ZrRuNiIn (space group F-43m); BEEF-vdW; cell volume per atom 16.8 Å3/atom
FeSi-type PtAl; HISS; calculated bandgap 0.00 eV [measured: band gap 0 eV (a metal, no gap)]
PbCd3S4 (space group I-42m); r²SCAN; calculated bandgap 1.82 eV
Rb2TaNbO6 (space group R3m); PBEsol; static dielectric constant ε0 44.7